crystal	symmetry	case	method	remark	result	experiment
Ag2ReF6	P-3m1	-	PBEsol	-	largest spin moment on one atom 2.315 μB	-
MnCu2SeO6	R3	on the lattice of MnCu2TeO6	mBEEF	-	largest spin moment on one atom 2.581 μB	-
CuAl2O4 spinel	-	-	HSE12	doubtful: the run may have ended in a false, metastable or unconverged electronic or spin state	largest spin moment on one atom 0.660 μB	-
Cr3NbHf2N6	P3m1	-	HSE03	-	largest spin moment on one atom 2.828 μB	-
Gd2Ti2O7	C2/m	-	HSE06	-	largest spin moment on one atom 6.841 μB	Gd2Ti2O7 (Fd-3m): ordered moment 6.7 μB (for Gd, give or take 0.1, the largest, on the ordered three quarters of sites, at 0.03 K, by neutron diffraction, on a powder)
Na2MnSnS4	I-4	in the unit cell of Na2MnSnSe4	DD-PBE0	-	largest spin moment on one atom 4.404 μB; median energy of the optical transitions 6.747 eV	-
MgV2P2O10	C2/m	+1% [010] uniaxial strain	PBEsol	-	largest spin moment on one atom 0.674 μB; energy relative to the unstrained cell 0.901 meV/atom; uniaxial stress, positive in tension 2.564 GPa	-
C10H24N2NiO6	C2	at 1 GPa	vdW-DF-cx	-	largest spin moment on one atom 1.569 μB	-
Ca3Fe2O5Br2	I4/mmm	-3% biaxial strain in the (001) plane	HSE06+D3(BJ)	-	largest spin moment on one atom 4.215 μB	-
C20H14MnO10	P-1	-	r2SCAN+rVV10	-	largest spin moment on one atom 4.338 μB	-
BaNdV2O5	P4/mmm	on the lattice of BaNdMn2O5	MS-B86bl	-	largest spin moment on one atom 2.873 μB	-
SrFe2O6	P-31m	-	optB86b-vdW+SOC	not the ground state	largest spin moment on one atom 2.219 μB; largest orbital moment on one atom, in size 0.004 μB	-
NdNi4Cu	Cmmm	(001) in-plane biaxial strain of +1.5%	PBEsol	-	largest spin moment on one atom 2.946 μB; mean in-plane stress, positive in tension 3.895 GPa	-
beta-O	-	pressure: 0.5 GPa	TASK	-	largest spin moment on one atom 0.670 μB	-
FePbTeO6	P312	-	r2SCAN	-	largest spin moment on one atom 1.791 μB	-
Cr2NbVO8	Pmmm	on the lattice of Ti2NbVO8	HSE06	-	largest spin moment on one atom 2.849 μB	-